Calculated properties

Q: What does r2SCAN+D3 give for rutile MgF2 in P42/mnm (remark: without LO-TO splitting)?
A: The ω_max(Γ) is 525 cm-1.
In the lab, MgF2 (P42/mnm) shows a highest zone-centre phonon of 511.2 cm⁻¹ (rutile, single crystal, 300 K, Raman spectroscopy).